First-principles data

Within vdW-DF-cx, a neutral Mo vacancy (site 1 of 2) in TaMo3S8 in P-6m2 (36-atom cell) is found to have a density of states within about 0.4 eV of the Fermi energy of 0.402 states/eV per atom.
Within r2SCAN, a neutral silicon-on-nickel antisite defect in lanthanum nickel silicide (LaNiSi) in I4_1md (30-atom cell) is found to have a density of states within about 0.4 eV of the Fermi energy of 0.705 states/eV per atom.
Measurements on CoNi (alloy, Fm-3m) find an ordered moment of 1.8 μB (for Co, neutron diffuse scattering). CoNi intermetallic in P-6m2 was studied in PBEsol, where its density of states within about 0.4 eV of the Fermi energy equals 1.122 states/eV per atom, its spin polarization near EF equals -70.07 % and its largest single-site spin moment (m_max) equals 1.656 Bohr magnetons.
hexagonal close-packed zinc metal(10-10) (6.8 Å film) was studied in LDA (remark: doubtful), where its density of states within about 0.4 eV of the Fermi energy equals 0.312 states/eV per atom.
Within r2SCAN, rutile-type iridium dioxide is found to have a density of states within about 0.4 eV of the Fermi energy of 0.461 states/eV per atom.
Within LDA, WMoIrCo2Cu3 in Pm is found to have a density of states within about 0.4 eV of the Fermi energy of 0.884 states/eV per atom.
Within revPBE, Be2GaTi3 in P-3m1 is found to have a density of states within about 0.4 eV of the Fermi energy of 0.684 states/eV per atom.
Within PBEsol, LaPt5 in P6/mmm is found to have a density of states within about 0.4 eV of the Fermi energy of 0.655 states/eV per atom.